| formula | symmetry | system | functional | remark | result | measured |
|---|---|---|---|---|---|---|
| AuCoF6 | P-1, No. 2 | two-dimensional structure, 2 layers | rVV10 | - | calculated bandgap energy 0.61 eV | - |
| Cd4ZnTe5 | I-4 | (100) surface, 5.1 Å film | HSE06 | - | calculated bandgap energy 2.34 eV | Cd0.8Zn0.2Te (alloy, F-43m): optical gap = 1.57 eV (300 K, transmission cut-on energy, optical transmission) |
| Cu7Pt5 | C2/m, No. 12 | (010) face, 8.1 Å film | PBEsol | - | density of states N(E) averaged over approximately EF ± 0.2 eV 0.709 states/eV per atom | - |
| AlO6TaTi | P4_2nm, No. 102 | (100) face, 9.2 Å film | r²SCAN | - | IP 8.17 eV | - |
| Sc10As3Se3 | P-62m | neutral As-on-Sc antisite (5-fold site), 32-atom cell, from the pure elements | PBEsol | - | E_form 0.31 eV | - |
| Au8Pd2Y | C2/m, No. 12 | - | r²SCAN | - | closest atom–atom distance 2.836 Å | - |
| MoNb2W | Fm-3m, No. 225 | - | PBEsol | - | volume per atom 16.4 Å³/atom | - |
| CoGeSc | P-62m, No. 189 | (10-10) face, 22.0 Å film | PBEsol | - | density of states N(E) averaged over approximately EF ± 0.2 eV 0.719 states/eV per atom | - |
| BiSbU | P4/nmm, No. 129 | - | PBEsol+SOC | - | density of states N(E) averaged over approximately EF ± 0.4 eV 1.736 states/eV per atom; maximum spin magnetic moment on a single atom 1.494 Bohr magnetons; largest orbital moment magnitude on any atom 2.680 Bohr magnetons | - |
| Sc5Si2Te2 | Cmce, No. 64 | (110) face, 12.9 Å film | r²SCAN+SOC | - | density of states N(E) averaged over approximately EF ± 0.2 eV 0.958 states/eV per atom | - |
| ClNTh | P4/nmm, No. 129 | (101) face, 10.5 Å film | PBEsol | - | IP 4.74 eV | - |
| CMn3Sn | Cmcm, No. 63 | - | r²SCAN | - | calculated bandgap energy 0.00 eV | CMn3Sn (Pm-3m): band gap = 0 eV (a metal, no gap) |
| Sc6Te2Zn | P-62m, No. 189 | (10-10) face, 6.7 Å film | HSE06 | - | calculated bandgap energy 0.00 eV | - |
| InS2Sc | P6_3/mmc, No. 194 | (11-20) face, 9.2 Å film | r²SCAN | - | surface energy per unit area 0.63 J/m2 | - |
| K3NbO2Se2 | Fmm2, No. 42 | - | HSE06 | - | volume per atom 30.4 Å³/atom | - |
| Sr2IrZn | R3m | neutral Ir-on-Zn antisite, 28-atom cell | r²SCAN+SOC | - | density of states N(E) averaged over approximately EF ± 0.4 eV 0.607 states/eV per atom | - |
| LiSe2V | R3m, No. 160 | - | PBEsol+DMFT | - | maximum PM-phase persistent d-shell moment 0.175 Bohr magnetons; largest instantaneous d-shell magnetic moment 1.925 Bohr magnetons | - |
| double perovskite Ca2CoO6Te | - | (010) face, 5.6 Å film | r²SCAN+rVV10 | - | maximum spin magnetic moment on a single atom 2.620 Bohr magnetons | - |
| Mg2Y6C | C2/m | (110) surface, 11.4 Å film | r²SCAN | - | work function Φ 3.81 eV | - |
| AgGaZn | P3m1, No. 156 | (11-20) face, 5.8 Å film | HSE06 | - | calculated bandgap energy 0.00 eV | - |
| PdSn | P63/mmc | (11-20) surface, 8.1 Å film | HSE06 | doubtful: it includes the strain energy of another functional's geometry | surface energy per unit area 1.09 J/m2 | - |
| Co3Si | P63/mmc | Ga substituting for Si, 1 in 6 | HSE06 | - | density of states N(E) averaged over approximately EF ± 0.4 eV 0.308 states/eV per atom; spin polarization P close to the Fermi level -20.87 %; net spin magnetic moment per cell 29.48 Bohr magnetons; maximum spin magnetic moment on a single atom 1.800 Bohr magnetons | - |
| GeRu2Sn | P4/mmm, No. 123 | neutral ruthenium vacancy defect, 32-atom cell, from the pure elements | PBEsol | - | E_form 0.84 eV | - |
| hexagonal delafossite CuO2Sc | - | substitutional lutetium impurity at the scandium site, 12.5% Lu | HSE06 | - | unit-cell edge length a 3.251 Å; unit cell dimension c 11.37 Å; average nearest-neighbor distance at the 6-coordinate dopant site 2.201 Å; change in cell volume per atom 1.813 % | - |
| MgTi2C | P63/mmc | - | LAK | - | density of states N(E) averaged over approximately EF ± 0.4 eV 0.641 states/eV per atom | - |
| Ba2Bi2CaSr | P-4m2, No. 115 | - | PET-OMat-S (machine-learned potential) | - | θD from the mean sound velocity 144.2 K | - |
| beta-CeOPZn | - | neutral oxygen vacancy defect, 32-atom cell | PBEsol | - | density of states N(E) averaged over approximately EF ± 0.4 eV 1.691 states/eV per atom; spin polarization P close to the Fermi level 66.34 %; net spin magnetic moment per cell 8.358 Bohr magnetons; maximum spin magnetic moment on a single atom 0.770 Bohr magnetons | - |
| AsCa3Hg2P3 | Cm, No. 8 | - | PBEsol | - | density of states N(E) averaged over approximately EF ± 0.4 eV 0.112 states/eV per atom; E_mix (ref. Ca3Hg2As4 and Ca3Hg2P4, both C2/m) 9.412 meV per atom | - |
| A15 AuTa3 | - | substitutional palladium impurity at the tantalum site, 1 in 24 | r²SCAN | - | density of states N(E) averaged over approximately EF ± 0.4 eV 0.932 states/eV per atom | - |
| Al2GeSnSr3 | Imm2, No. 44 | (100) face, 4.3 Å film | r²SCAN+D3(BJ)-ATM | - | work function Φ 2.86 eV | - |
| InSiTe3 | P-31m, No. 162 | two-dimensional structure, 2 layers | GAM | - | calculated direct gap Eg,dir 0.815 eV | - |
| Ga2O7Si2 | P2_1/c, No. 14 | - | r²SCAN+D3(BJ) | - | formation energy -2.60 eV atom⁻¹ | - |